Benchmark for Sm(OH)2Cl (Pnma)

### Volume
| source | value | notes |
|---|---|---|
| HSE06+D3 | 11.95 Å³/atom | calculated |
| DFT (r2SCAN) | 12.4 Å³/atom | calculated |
| expt. | 12.42 Å³/atom | 296 K, diffraction |